Task: estimate the rVV10 result for hexagonal ordered TiSe1.5Te0.5 (P-6m2).
Answer: density of states within about 0.4 eV of the Fermi level 0.693 states/eV per atom

Q: What does WC give for Mo2Al (P-3m1)?
A: The density of states within about 0.4 eV of the Fermi level is 0.515 states/eV per atom.

Task: estimate the r²SCAN result for trigonal Ti5NbAl2C4 (P3m1).
Answer: density of states within about 0.4 eV of the Fermi level 0.318 states/eV per atom

Task: estimate the r²SCAN result for monoclinic Si6GeCSn4 (C2) ((001) in-plane biaxial strain of +2.4%).
Answer: density of states within about 0.4 eV of the Fermi level 0.114 states/eV per atom, energy relative to the unstrained cell 10.40 meV/atom and mean in-plane stress, positive in tension 2.962 GPa

Q: What does LAK give for cubic CoGe2 (Fm-3m) (remark: doubtful)?
A: The density of states within about 0.4 eV of the Fermi level is 0.453 states/eV per atom.

Q: What does HSE give for trigonal ScTi (P-3m1) (superlattice with a 2 + 2 repeat)?
A: The density of states within about 0.4 eV of the Fermi level is 0.712 states/eV per atom, the spin polarisation near the Fermi level is -25.28 % and the largest spin moment on one atom is 0.384 μB.

Task: estimate the r²SCAN result for rhombohedral ordered CrTe1.25Se0.75 (R3).
Answer: density of states within about 0.4 eV of the Fermi level 0.520 states/eV per atom, spin polarisation near the Fermi level 28.56 %, highest zone-centre vibration of the computed cell 236.3 cm⁻¹, largest spin moment on one atom 3.289 μB and energy of mixing from CrSe2 and CrTe2 in the Pa-3 structure 15.28 meV/atom

Task: estimate the r²SCAN result for orthorhombic ordered Sn0.5Si2Ge1.5C (Imm2).
Answer: density of states within about 0.4 eV of the Fermi level 0.128 states/eV per atom, highest zone-centre vibration of the computed cell 716.4 cm⁻¹ and energy of mixing from SnSi4Ge5 and SnSi4C5 in the Imm2 structure 291.6 meV/atom

Task: estimate the SG4 result for A15 Nb3Pt (Pm-3n).
Answer: density of states within about 0.4 eV of the Fermi level 1.079 states/eV per atom

Q: What does revTPSS give for triclinic HfSnSe4 (P-1)?
A: The density of states within about 0.4 eV of the Fermi level is 0.268 states/eV per atom.

Task: estimate the vdW-DF-C09 result for tetragonal VZnSe2 (P-4m2).
Answer: density of states within about 0.4 eV of the Fermi level 0.639 states/eV per atom and largest spin moment on one atom 2.607 μB

Task: estimate the GGA-PBEsol result for eta-Mn3N2 ((001) in-plane biaxial strain of +3%).
Answer: density of states within about 0.4 eV of the Fermi level 0.592 states/eV per atom, highest zone-centre vibration of the computed cell 667.5 cm⁻¹, largest spin moment on one atom 2.676 μB and energy relative to the unstrained cell 20.50 meV/atom
Experimentally, unstrained Mn3N2 (I4/mmm) has an ordered moment of 3.4 μB (for Mn, 11 K, neutron powder diffraction).

Q: What does revTPSS give for Sc6Sn2SiTe3 (C2/m) (at 1 GPa)?
A: The density of states within about 0.4 eV of the Fermi level is 0.319 states/eV per atom.

Task: estimate the mBEEF result for rhombohedral B7N6P (R3m).
Answer: density of states within about 0.4 eV of the Fermi level 0.054 states/eV per atom

Q: What does vdW-DF-C09 give for Zn3CuO4 (Pm-3m)?
A: The density of states within about 0.4 eV of the Fermi level is 0.183 states/eV per atom and the highest zone-centre vibration of the computed cell is 475.0 cm⁻¹.

Task: estimate the r²SCAN result for trigonal GaAl5N5P (P3m1) ((0001) in-plane biaxial strain of +3%).
Answer: density of states within about 0.4 eV of the Fermi level 0.024 states/eV per atom, energy relative to the unstrained cell 18.77 meV/atom and mean in-plane stress, positive in tension 8.959 GPa

Q: What does rMS-RPBEl give for orthorhombic Mg2InRu3Ir3Sn3 (Imm2)?
A: The density of states within about 0.4 eV of the Fermi level is 0.233 states/eV per atom.

Task: estimate the r²SCAN result for tetragonal Zr2Sb (I4/mmm).
Answer: density of states within about 0.4 eV of the Fermi level 0.648 states/eV per atom

Task: estimate the LDA result for Ru3ZnSiGe (I4/mmm).
Answer: density of states within about 0.4 eV of the Fermi level 0.612 states/eV per atom

Task: estimate the MVS result for La3YSc4Sb4 (I4mm) (+1.8% shear strain between [001] and [100]).
Answer: density of states within about 0.4 eV of the Fermi level 0.878 states/eV per atom

Task: estimate the HSE result for InGaAl2Sb3As (Cm).
Answer: density of states within about 0.4 eV of the Fermi level 0.387 states/eV per atom

Q: What does LDA give for trigonal Nb2SbAu9 (P-3m1) (remark: doubtful: a missing or small moment may come from starting with too little spin, or none)?
A: The density of states within about 0.4 eV of the Fermi level is 0.925 states/eV per atom.

Task: estimate the r²SCAN+D3(BJ) result for monoclinic Hf2SnPtSe8 (P2/m) (uniaxially strained by +1.2% along [100]).
Answer: density of states within about 0.4 eV of the Fermi level 0.216 states/eV per atom, energy relative to the unstrained cell 0.798 meV/atom and uniaxial stress, positive in tension 0.948 GPa

Q: What does r²SCAN+D4 give for orthorhombic Ba3Mg4O7 (Immm)?
A: The density of states within about 0.4 eV of the Fermi level is 0.084 states/eV per atom.

Task: estimate the AM05 result for rhombohedral La6BiO12 (R-3).
Answer: density of states within about 0.4 eV of the Fermi level 0.890 states/eV per atom

Task: estimate the SG4 result for trigonal In6N3PAs2 (P31m).
Answer: density of states within about 0.4 eV of the Fermi level 0.157 states/eV per atom

Task: estimate the r²SCAN result for rhombohedral Zn5Sn3Se8 (R-3m).
Answer: density of states within about 0.4 eV of the Fermi level 0.139 states/eV per atom

Task: estimate the r²SCAN result for triclinic Lu5ScTaO12 (P1) (remark: doubtful: the average over energy may be far from the value at the Fermi level itself, and can even change the other way).
Answer: density of states within about 0.4 eV of the Fermi level 0.524 states/eV per atom

Q: What does HSE give for trigonal TiNb3S5Se3 (P3m1)?
A: The density of states within about 0.4 eV of the Fermi level is 0.418 states/eV per atom.

Q: What does r²SCAN give for δ-Cr?
A: The density of states within about 0.4 eV of the Fermi level is 0.723 states/eV per atom.

Q: What does HSE give for hexagonal Ga2Sb (P6_3/mmc)?
A: The density of states within about 0.4 eV of the Fermi level is 0.310 states/eV per atom and the highest zone-centre vibration of the computed cell is 128.6 cm⁻¹.

Q: What does r²SCAN give for orthorhombic ordered Ba0.5Sr0.5InN (Imma)?
A: The density of states within about 0.4 eV of the Fermi level is 0.194 states/eV per atom, the highest zone-centre vibration of the computed cell is 592.8 cm⁻¹ and the energy of mixing from SrInN and BaInN in the P4/nmm structure is 18.65 meV/atom.